DFT results

With r²SCAN, we obtain for rocksalt scandium nitride a bulk elastic modulus of 212 GPa. In the lab, it shows a bulk modulus of 221 GPa (powder, synchrotron XRD in a diamond anvil cell to 53.9 GPa).
With PET-OMat-S (machine-learned potential), we obtain for Ti3MoN2 in Imm2 a bulk elastic modulus of 179 GPa.
Calculations on ScInGaN3 in P3m1 with PBEsol yield a bulk elastic modulus of 204 GPa.
Calculations on La2BrCl5 in Pm with PBEsol yield a bulk elastic modulus of 35 GPa.